Simulation summary

| Compound | Space group | Method | Calculated band-gap energy [eV] | measured |
|---|---|---|---|---|
| SnI4 | Pa-3 | HSE06+D3 | 2.77 | SnI4 (Pa-3): optical gap = 2.6 eV (film, UV-vis absorption) |
| hexagonal LiP3H2 | P6122 | HSEsol | 2.57 | - |
| Li11Zr24N36 | Pmmm | DFT (r2SCAN) | 0.00 | - |
| rhombohedral K33OF31 | R3m | r2SCAN+rVV10 | 2.78 | - |